Within revPBE, altaite (PbTe) is found to have an average volume per atom of 36.2 Å^3/atom. Experiment gives PbTe (Fm-3m) a volume of 33.90 Å³/atom (diffraction).

ScSn3As4 (Pm-3m) was studied in WC, where its average volume per atom equals 22.8 Å^3/atom.